MACE-MPA-0 (machine-learned potential) predicts that Ta2W2CN (P2/m, monoclinic) (+1.5% [100] uniaxial strain) has a V/N of 13.0 Å^3/atom.
When unstrained WB (I41/amd) is measured, the volume is 10.27 Å³/atom (diffraction). MACE-MPA-0 (machine-learned potential) predicts that alpha-tungsten monoboride (under biaxial strain of -3% in the (001) plane) has a V/N of 10.3 Å^3/atom.
SevenNet-l3i5 (machine-learned potential) predicts that Cu2Zn3O5 (Imm2, orthorhombic) has a V/N of 12.1 Å^3/atom.
MACE-MPA-0 (machine-learned potential) gives CaSrHf2O6 (Pmm2) a V/N of 14.2 Å^3/atom.
PBE+D3 predicts that GaAlNAs (P3m1, trigonal) has a V/N of 16.7 Å^3/atom.
MACE-MPA-0 (machine-learned potential) predicts that Ta2CN (Imm2, orthorhombic) (Imm2 site ordering, fraction of unlike pairs = 62%) has a V/N of 11.3 Å^3/atom.
Measurements on LiCoO2 (R-3m) find a volume of 8.06 Å³/atom (diffraction). PBE+U predicts that layered LCO (R-3m, rhombohedral) has a V/N of 8.3 Å^3/atom.
When unstrained Cu3Sn (Cmcm) is measured, the volume is 14.29 Å³/atom (293 K, diffraction). PET-OMat-S (machine-learned potential) predicts that Cu3Sn (P63/mmc, hexagonal) (under biaxial strain of -2% in the (0001) plane) has a V/N of 14.2 Å^3/atom.
As measured, ZrO2 (P21/c) has a volume of 11.72 Å³/atom (diffraction). DFT (PBE) gives anatase-type zirconium dioxide a V/N of 14.6 Å^3/atom.
Experimentally, MnRuAs (P-62m) has a volume of 14.76 Å³/atom (diffraction). DFT (PBEsol) predicts that MnRuAs (P-62m) has a V/N of 14.2 Å^3/atom.
DFT (r2SCAN) gives ordered In0.5Ga0.5N (P-4m2, tetragonal) (+4.5% [001] uniaxial strain) a V/N of 13.6 Å^3/atom.
DFT (PBE) predicts that ordered Sn0.5Ge0.5O2 (Cmmm, orthorhombic) has a V/N of 11.3 Å^3/atom.
optB88-vdW predicts that Nb2SSe2Te (P3m1) has a V/N of 23.5 Å^3/atom.
CHGNet 0.3.0 (machine-learned potential) gives Zr2CoNiSi4 (Pm, monoclinic) (under biaxial strain of +1.5% in the (001) plane) a V/N of 15.1 Å^3/atom.
PET-MAD-S 1.6+D3(BJ) (machine-learned potential) gives GaSc4Al2N7 (I4mm, tetragonal) (under biaxial strain of +1.5% in the (110) plane) a V/N of 10.3 Å^3/atom.
PET-OMat-S (machine-learned potential) predicts that In4Al2P3Sb3 (P3m1) has a V/N of 29.2 Å^3/atom.
PET-OMAD-S (machine-learned potential) gives TiAlNb5Ru7 (Amm2) (+1% uniaxial strain along [010]) a V/N of 15.0 Å^3/atom.
DFT (LDA) gives AlGe2TaO6 (Fm-3m, cubic) (pressure: 8 GPa) a V/N of 10.5 Å^3/atom.
PET-OMAD-S (machine-learned potential) gives In2B2PSbAs2 (C2, monoclinic) a V/N of 20.1 Å^3/atom.
DFT (PBE) gives ordered Al0.75Ga0.25P (P-43m, cubic) (under biaxial strain of +1.6% in the (111) plane) a V/N of 21.4 Å^3/atom.
DFT (PBEsol) gives SnSi2 (Cm, monoclinic) a V/N of 24.3 Å^3/atom.
rev-vdW-DF2 predicts that Rb2CdHfSe4 (P-6m2, hexagonal) (under biaxial strain of +0.75% in the (0001) plane) has a V/N of 34.7 Å^3/atom.
DFT (PBEsol) predicts that ordered PtGe0.125Si0.875 (Cm, monoclinic) has a V/N of 15.1 Å^3/atom.
DFT (PBEsol) gives NiAl6 (R-3m, rhombohedral) (under biaxial strain of -1.2% in the (0001) plane) a V/N of 14.8 Å^3/atom.
DFT (LDA) gives Sn2PtS6 (P-3m1, trigonal) a V/N of 19.8 Å^3/atom.
DFT (LDA) gives InGa3Al2N6 (P3m1, trigonal) a V/N of 11.5 Å^3/atom.
DFT (PBEsol) predicts that HfTi3TaN5 (R3m, rhombohedral) has a V/N of 10.0 Å^3/atom.
DFT (PBEsol) gives wurtzite magnesium selenide a V/N of 26.2 Å^3/atom.
SevenNet-0 (machine-learned potential) gives InGaAl2N4 (Cm, monoclinic) (under biaxial strain of +2% in the (001) plane) a V/N of 12.5 Å^3/atom.
DFT (r2SCAN) gives MgHg2SeTe2 (P3m1) a V/N of 32.8 Å^3/atom.
DFT (PBEsol) predicts that PrOs4P12 (Im-3) has a V/N of 15.4 Å^3/atom.
PET-MAD-S 1.6 (machine-learned potential) predicts that ordered Hf0.8Zr0.2N (R-3m, rhombohedral) (under biaxial strain of -0.5% in the (0001) plane) has a V/N of 11.7 Å^3/atom.